## Ho3Cu6Sn5 (Immm)
r²SCAN results
remark: 4f moments left out
net magnetization: 0.00 Bohr magnetons per atom

## HfZr4N5 (P63/mmc)
r²SCAN results
net magnetization: 0.00 Bohr magnetons per atom

## HfVIr (Imma)
r²SCAN results
net magnetization: 0.00 Bohr magnetons per atom

## Sr2Sb2O7 (Imma)
HSE results
net magnetization: 0.00 Bohr magnetons per atom

## Ba3Mo2O7 (I4/mmm)
r²SCAN results
net magnetization: 0.00 Bohr magnetons per atom

## Ti4WIr3 (Im-3m)
GGA-PBEsol results
net magnetization: 0.00 Bohr magnetons per atom

## Sc3ZrCu2 (Fd-3m)
r2SCAN+rVV10 results
net magnetization: 0.00 Bohr magnetons per atom

## DyCo4B (P6/mmm)
r²SCAN results
remark: 4f moments left out; the magnetic order is undecided
net magnetization: 0.74 Bohr magnetons per atom
measured: saturation moment per atom = 1.03 μB (CeCo4B type, 4.2 K)

## chalcopyrite CuInSe2 (I-42d)
r2SCAN+rVV10 results
net magnetization: 0.00 Bohr magnetons per atom

## Ca2MnSnO6 (P21/c)
r2SCAN+U results
net magnetization: 0.30 Bohr magnetons per atom

## CuIn2AsSe2 (I-4m2)
r2SCAN+rVV10 results
net magnetization: 0.00 Bohr magnetons per atom

## Tl2Sn2S5 (C2/c)
r2SCAN+rVV10 results
net magnetization: 0.00 Bohr magnetons per atom

## Tb4Ni3Rh (Pmm2)
r²SCAN results
remark: 4f moments left out
net magnetization: 0.00 Bohr magnetons per atom

## α-NaFeO2
r2SCAN+U results
net magnetization: 0.00 Bohr magnetons per atom
measured: saturation moment per atom = 1.25 μB (in a saturating field, pulsed-field magnetization to 25 T)

## La4O4TeS2 (Amm2)
r²SCAN results
net magnetization: 0.00 Bohr magnetons per atom

## PHS2 (Pna21)
r²SCAN results
net magnetization: 0.00 Bohr magnetons per atom

## CdMn2Cl6 (P-31m)
r2SCAN+rVV10 results
remark: the magnetic order is undecided
net magnetization: 1.11 Bohr magnetons per atom

## YSc3O6 (Ia-3)
r2SCANh results
net magnetization: 0.00 Bohr magnetons per atom

## V6GeC3 (P21/m)
r²SCAN results
net magnetization: 0.00 Bohr magnetons per atom

## 3R-NbSe2 (R3m)
vdW-DF3-opt2 results
net magnetization: 0.00 Bohr magnetons per atom

## (XeF2)(N2O4) (P-1)
optB86b-vdW results
net magnetization: 0.00 Bohr magnetons per atom

## EuCo9Si2 (I41/amd)
r²SCAN results
net magnetization: 0.49 Bohr magnetons per atom

## SnSbTe3 (P21/m)
vdW-DF-cx results
net magnetization: 0.00 Bohr magnetons per atom

## Na4PbO4 (P-1)
r²SCAN results
net magnetization: 0.00 Bohr magnetons per atom

## Cu3Se2S (Cmcm)
r²SCAN results
net magnetization: 0.00 Bohr magnetons per atom

## α-Hg2MoO4
r2SCAN+D4 results
net magnetization: 0.00 Bohr magnetons per atom

## CaBi2O4 (C2/m)
r2SCAN+rVV10 results
net magnetization: 0.00 Bohr magnetons per atom

## Co2GaGe (Fm-3m)
r²SCAN results
net magnetization: 0.36 Bohr magnetons per atom

## YMoN3 (C2/c)
r²SCAN results
net magnetization: 0.00 Bohr magnetons per atom

## MgSi2 (P4332)
r²SCAN results
net magnetization: 0.00 Bohr magnetons per atom

## Sr2Bi2O2Te3 (C2/m)
r²SCAN results
net magnetization: 0.00 Bohr magnetons per atom

## Li2Sr2Zn (C2/c)
r2SCAN+rVV10 results
net magnetization: 0.00 Bohr magnetons per atom